DFT results

Task: estimate the r2SCAN+U result for InScMnF$_6$ (P312).
Answer: Sc NQCC (absolute value) 6.27 MHz, Sc NQR frequency ν$_{NQR}$ (highest line) 1.34 MHz, indium electric field gradient (V$_{zz}$) -1.05 ×10²¹ V/m², In-site field-gradient asymmetry parameter 0.00, In NQCC (absolute value) 19.6 MHz and In NQR frequency ν$_{NQR}$ (highest line) 3.27 MHz

Task: estimate the r²SCAN result for IrCo$_4$Ta (F-43m).
Answer: Ta 5d projected DOS at the Fermi level (states/eV per Ta atom) 0.54, Co 3d projected DOS at the Fermi level (states/eV per Co atom) 0.98 and Ir 5d projected DOS at the Fermi level (states/eV per Ir atom) 0.38

Q: What does r2SCAN+U give for KLiMn2Si4O12 (C2/m)?
A: The elastic stiffness constant C$_{11}$ is 247 GPa, the elastic stiffness constant C$_{12}$ is 98.4 GPa, the elastic stiffness constant C$_{13}$ is 18.6 GPa, the elastic stiffness constant C$_{22}$ is 276 GPa, the elastic stiffness constant C$_{23}$ is 19.4 GPa and the elastic stiffness constant C$_{33}$ is 69.1 GPa.

Q: What does r²SCAN give for ZnAuTa$_2$ (Cmm2)?
A: The ħω_p (intraband, unscreened) is 5.38 eV, the smallest eigenvalue of the unscreened plasma frequency tensor is 4.49 eV, the energy of the lowest-lying plasmon is 16.24 eV, the plasmonic figure of merit −ε′/ε″ at 633 nm is 0.23, the total solar absorptance of an opaque surface is 37 % and the T$_{lum}$ (film thickness 10 nm) is 24 %.

Task: estimate the r2SCAN+rVV10 result for SiCH2Cl3 (P21/c, monoclinic).
Answer: occupation n_3p per Si atom 1.9, occupation n_2p per C atom 3.5, barycentre of the filled part of the C 2p band referenced to the valence band edge E$_v$ -3.37 eV, occupation n_1s per H atom 0.7, barycentre of the filled part of the H 1s band referenced to the valence band edge E$_v$ -4.12 eV and occupation n_3p per Cl atom 5.4

Q: What does r²SCAN give for ZnAg$_4$Mg$_2$Ca (R-3m)?
A: The Mg NQCC (absolute value) is 5.21 MHz, the Mg NQR frequency ν$_{NQR}$ (highest line) is 1.56 MHz, the zinc electric field gradient (V$_{zz}$) is 0.15 ×10²¹ V/m², the Zn-site field-gradient asymmetry parameter is 0.00, the Zn NQCC (absolute value) is 0.453 MHz and the Zn NQR frequency ν$_{NQR}$ (highest line) is 0.136 MHz.

Task: estimate the r²SCAN result for RbCuO (I4/mmm).
Answer: Cu NQCC (absolute value) 49.1 MHz, Cu NQR frequency ν$_{NQR}$ (highest line) 24.6 MHz, oxygen electric field gradient (V$_{zz}$) -5.82 ×10²¹ V/m², O-site field-gradient asymmetry parameter 0.14, O NQCC (absolute value) 3.61 MHz and O NQR frequency ν$_{NQR}$ (highest line) 1.08 MHz

Task: estimate the r²SCAN result for Ag$_3$MgY$_2$ (P-3m1).
Answer: plasma frequency ω$_p$ 3.45 eV, rms electron group velocity at E$_F$ 4.02 ×10⁵ m/s, resistivity–mean free path product (ρλ) 18.2 ×10⁻¹⁶ Ω m², lowest plasma frequency ω$_p$ 3.38 eV, maximum plasma frequency 3.58 eV and product of bulk resistivity and mean free path (ρ$_{0λ}$) along the optimal axis 17.3 ×10⁻¹⁶ Ω m²

Q: What does r2SCAN+rVV10 give for C$_{12}$H$_{12}$N$_{10}$O$_{10}$S$_2$Zn (P-1)?
A: The cell volume per atom is 11 Å3/atom.
Experimentally, it has a volume of 10.98 Å³/atom (293 K, diffraction).

Q: What does r²SCAN give for GaCu$_2$Sr (Pmmn)?
A: The ⟨V$_{Bader}$⟩(Sr) is 21.2 Å^3, the ⟨V$_{Bader}$⟩(Cu) is 18.9 Å^3 and the ⟨V$_{Bader}$⟩(Ga) is 23.5 Å^3.

Task: estimate the r²SCAN result for L12 Ni3Ge (Pm-3m).
Answer: shear modulus 98.5 GPa, E-modulus 256 GPa, Poisson's ratio 0.30, D$_{calc}$ 9.37 g/cc, bulk modulus of elasticity 215 GPa and universal anisotropy 0.30

Q: What does r²SCAN give for IrRuBaP$_2$ (I-4m2)?
A: The calculated SOC-corrected band gap is 0.00 eV.

Q: What does r2SCAN+rVV10 give for RhLiK$_2$Cl$_6$ (P-3m1)?
A: The m$_e$* in the ab plane is 1.0 m₀ and the electron m* (∥ c) is 12 m₀.

Q: What does r²SCAN give for CeThN2Te (I4mm)?
A: The electron DOS mass m$_{de}$ is 26 m₀, the N$_c$ at 300 K is 3.3e+21 cm⁻³, the CB1–CB2 separation is 0.00 eV, the hole mass is 0.54 m₀, the valence band DOS mass is 2.0 m₀ and the valence band effective density of states N$_v$ at 300 K is 7e+19 cm⁻³.

Task: estimate the r2SCAN+rVV10 result for SnAuGdTe$_3$ (Cmcm).
Answer: formation energy per atom -0.7 eV per atom

Q: What does r2SCAN+rVV10 give for GaInAu$_2$Se$_4$ (I-4)?
A: The formation energy per atom is -0.3 eV per atom.

Q: What does HSE give for Rb3AlSe3 (C2/m)?
A: The calculated smallest valence-to-conduction band separation at the same k-point is 3.32 eV and the calculated SOC-corrected band gap is 3.23 eV.

Q: What does r²SCAN give for AlAm3S6 (Cmc21)?
A: The magnitude of the Am spin magnetic moment with spin-orbit coupling is 5.65 μ_B, the magnitude of the S spin magnetic moment with spin-orbit coupling is 0.09 μ_B and the spin contribution to the total magnetic moment with SOC is 17.55 μB per formula unit.

Task: estimate the r²SCAN result for BaPdHfSe3 (Cmcm).
Answer: energy separation between the two highest valence bands 0.26 eV

Task: estimate the r²SCAN result for CrTiC$_2$ (P6$_3$/mmc).
Answer: shear modulus 192 GPa, E-modulus 461 GPa, Poisson's ratio 0.20, D$_{calc}$ 5.65 g/cc, bulk modulus of elasticity 256 GPa and universal anisotropy 0.05

Q: What does r²SCAN give for Au$_4$Sr$_2$GeSi$_3$ (P-4m2)?
A: The spectral width of the hyperbolic regime is 0.00 eV and the mean interband ε″ (800–2500 nm) is 29.

Task: estimate the r²SCAN result for Ca$_4$Ba$_2$N (I4/mmm).
Answer: minimum Ca–N interatomic distance 2.36 Å and minimum Ba–Ca interatomic distance 4.06 Å

Q: What does r²SCAN give for ZnCo$_5$Nb$_2$B$_2$ (P4/mbm)?
A: The formation energy per atom is -0.3 eV per atom.

Task: estimate the r²SCAN result for Zr6CoPt2 (Amm2).
Answer: ρλ product along the least favorable axis 33.1 ×10⁻¹⁶ Ω m²